CrCuSeTe (P3m1), -0.8% uniaxial strain along [0001] | MACE-MPA-0 (machine-learned potential) | volume 19.9 Å³/atom
LiCH3O3 (Pna21) | r2SCAN+D3(BJ) (remark: doubtful) | volume 9.2 Å³/atom
thortveitite-type indium germanate, at a pressure of 6 GPa | rSCAN | volume 12.6 Å³/atom [observed: In2Ge2O7 (C2/m) at ambient pressure: volume = 12.73 Å³/atom (300 K, diffraction)]
barium disulfide (I4/mmm) | PBE+D3(BJ) | volume 27.6 Å³/atom [observed: BaS2 (C2/c): volume = 29.04 Å³/atom (diffraction)]
Al₂CGeMg (P3m1) | PBEsol | volume 15.4 Å³/atom
BiGeTe₂ (R3̄m) | PBE | volume 30.5 Å³/atom
BeCdClN (P3m1) | LDA | volume 16.3 Å³/atom
HfMo₂Si₈Ti (Pm), ε_biax = -0.8% in the (100) plane | SevenNet-l3i5 (machine-learned potential) | volume 14.5 Å³/atom